DFT results

ScAlCO in R-3m; HSE; V/N 11.5 Å^3/atom [experimental value: volume = 11.55 Å³/atom (293 K, diffraction)]
AlSi5Mo2Ru4 in I4/mmm; PET-OMAD-S (machine-learned potential); heat of formation -0.58 eV per atom
SrLaIr in P3m1; HSE; frequency of the lowest Γ-point optical mode (negative values denote imaginary frequencies) 80.71 cm-1
CsKSe in P4/nmm; GGA-PBEsol; Debye temperature (elastic) 137.7 K